Crystal  Space group  Case  Method  Remark  Result  measured
half-Heusler TiPdGe  -  -  PBEsol on HSE06 bands + spin-orbit coupling  -  mean mobility of electrons over crystal directions at 300 K 104.6 cm² V⁻¹ s⁻¹; electron mobility μn (avg. in strained plane, T = 300 K) 104.6 cm² V⁻¹ s⁻¹; out-of-plane electron mobility at 300 K under in-plane strain 104.6 cm² V⁻¹ s⁻¹; μp at 300 K (isotropic average) 69.60 cm² V⁻¹ s⁻¹; average hole drift mobility in the plane of strain at 300 K 69.60 cm² V⁻¹ s⁻¹; out-of-plane hole mobility at 300 K (normal to the strain plane) 69.60 cm² V⁻¹ s⁻¹  -
Tl3InP2Bi2  C2, #5  -  HSE12s+SOC  -  theoretical VBM–CBM gap 0.0 eV  -
NaSbSe2  R-3m, #166  -  DFT (PBEsol)  without LO-TO splitting  top zone-centre optical mode 190 cm^-1  -
aluminium antimonide  F-43m, #216  -  DSH  -  theoretical direct gap Eg,dir 2.323 eV  smallest direct gap = 2.22 eV
Au3NbSe2STe  Cm, #8  -  HISS  -  harmonic average of the effective mass of holes over crystal directions 0.403 m₀; VRH shear modulus G 18.77 GPa; polycrystalline Young's modulus (Hill) 47.29 GPa; ω_max(Γ) of the simulation cell 402.0 cm^-1; mixing enthalpy with respect to R3m Au3NbSe3Te and R3m Au3NbS3Te -1.642 meV/atom; Poisson's ratio νH in the Hill approximation 0.260  -
GaAl2N2As  I-4m2  -  DFT (PBEsol)  -  enthalpy of formation -0.5 eV atom⁻¹  -
AlB3N4  Pm, #6  -  hybrid DFT (HSE06)  -  theoretical VBM–CBM gap 4.2 eV  -
CuAlSnS4  I-4, #82  -  SevenNet-l3i5 (machine-learned potential)  -  VRH shear modulus G 20.81 GPa; polycrystalline Young's modulus (Hill) 53.04 GPa; stiffness matrix element C11 54.22 GPa; stiffness matrix element C12 26.27 GPa; stiffness matrix element C13 33.41 GPa; stiffness matrix element C33 61.26 GPa  -
Rh3Ga2Al  P4/mmm, #123  -  DFT (PBEsol)  -  cell volume per atom 13 Å^3/atom  -
Ba2IrNiO6  I4/mmm  on the lattice of Sr2IrNiO6  DFT (r2SCAN)  without LO-TO splitting  top zone-centre optical mode 772 cm^-1  -
ordered Zr2In0.5Ga0.5  C2/m, #12  -  DFT (PBEsol)  -  Debye temperature from elastic wave velocities 320.1 K  -
TiNbZn6  P4/mmm  -  DFT (PBEsol)  -  resistivity ρ at 300 K 23 μΩ-cm  -
Ni2AgIn3  Cmmm, #65  -  DFT (PBEsol)  -  DOS near EF (about ±0.2 eV) 0.504 states/eV per atom; VRH shear modulus G 43.01 GPa; polycrystalline Young's modulus (Hill) 113.3 GPa; Drude ħω_p (rms average over x, y and z) 5.447 eV; direction-averaged ρλ 11.63 10⁻¹⁶ Ω m²; Poisson's ratio νH in the Hill approximation 0.318  -
ZnIn2SiO6  R3, #146  -  MACE-MPA-0 (machine-learned potential)  -  VRH shear modulus G 54.91 GPa; polycrystalline Young's modulus (Hill) 139.0 GPa; stiffness matrix element C11 255.1 GPa; stiffness matrix element C12 106.5 GPa; stiffness matrix element C13 22.79 GPa; stiffness matrix element C33 143.2 GPa  -
V2Zn2C  R-3m, #166  -  DFT (PBEsol)  -  DOS near EF (about ±0.2 eV) 0.608 states/eV per atom; VRH shear modulus G 52.43 GPa; polycrystalline Young's modulus (Hill) 139.6 GPa; stiffness matrix element C11 261.2 GPa; stiffness matrix element C12 96.36 GPa; stiffness matrix element C13 73.44 GPa  -
CsRb2InI6  R3  -  GW (G0W0@HSE06)  -  theoretical direct gap Eg,dir 4.257 eV  -
HfSn3S3Se5  P3m1, #156  uniaxial [11-20] strain of +0.5%  rVV10  -  theoretical VBM–CBM gap 0.4 eV  -
elemental gallium  R-3m, #166  -  DFT (r2SCAN)  doubtful: two programs disagree under PBEsol  c 18.38 Å  -
ordered SnTe0.75Se0.25  C2, #5  -  hybrid DFT (HSE06)  -  cell volume per atom 32 Å^3/atom  -
TiAg2Sb  P4/mmm, #123  -  r²SCAN+SOC  -  cell volume per atom 19 Å^3/atom  -
Ru2Al3  P-3m1, #164  -  DFT (r2SCAN)  -  ab-plane electron-phonon resistivity at 300 K 18.38 μΩ-cm; phonon-limited electrical resistivity ρc at 300 K 29.07 μΩ-cm; λep 0.254; mean free path of electrons at 300 K 9.669 nm  -
Ba2ZrGeO6  Fm-3m, #225  -  DFT (PBEsol)  -  VRH shear modulus G 103.2 GPa; polycrystalline Young's modulus (Hill) 257.9 GPa; Poisson's ratio νH in the Hill approximation 0.250; polycrystalline longitudinal elastic wave velocity vl 6.749 km/s; shear sound speed (polycrystalline) 3.898 km/s  -
V2Ru3Zn  P4/mmm  -0.8% uniaxial strain along [001]  HSE12  -  cell volume per atom 13 Å^3/atom  -
CaZr2Pt3  P4/mmm  -  HSE12s+SOC  -  DOS near EF (about ±0.2 eV) 0.518 states/eV per atom  -
Rb2AuCl  Cmcm, #63  -  hybrid DFT (HSE06)  without LO-TO splitting  top zone-centre optical mode 143 cm^-1  -
Cs2HgIBr3  Immm, #71  -  DFT-LDA  without LO-TO splitting  top zone-centre optical mode 150 cm^-1  -
MnCoB  Ima2, #46  -  AM05  -  cell volume per atom 9 Å^3/atom  -
BaAu2In  R-3m, #166  -  DFT (PBEsol)  -  enthalpy of formation -0.5 eV atom⁻¹  -
Ti6Nb4CoPd  I4/mmm, #139  +1.5% equibiaxial strain in (110), other strain components zero  hybrid DFT (HSE06)  -  DOS near EF (about ±0.4 eV) 1.049 states/eV per atom; elastic strain energy 5.599 meV/atom; direction-averaged in-plane stress σip (positive for tension) 3.493 GPa  -
Ba2LaRuO6  P-1, #2  -  mBJ  not the ground state  total magnetic moment per atom 0.3 Bohr magnetons per atom  -
LaAuO2  R-3m, #166  -  DFT (PBEsol)  -  softest optical mode frequency at q = 0 (negative if unstable) 82.98 cm^-1  -
PdAu2In  Fm-3m, #225  -  hybrid DFT (HSE06)  -  cell volume per atom 18 Å^3/atom  -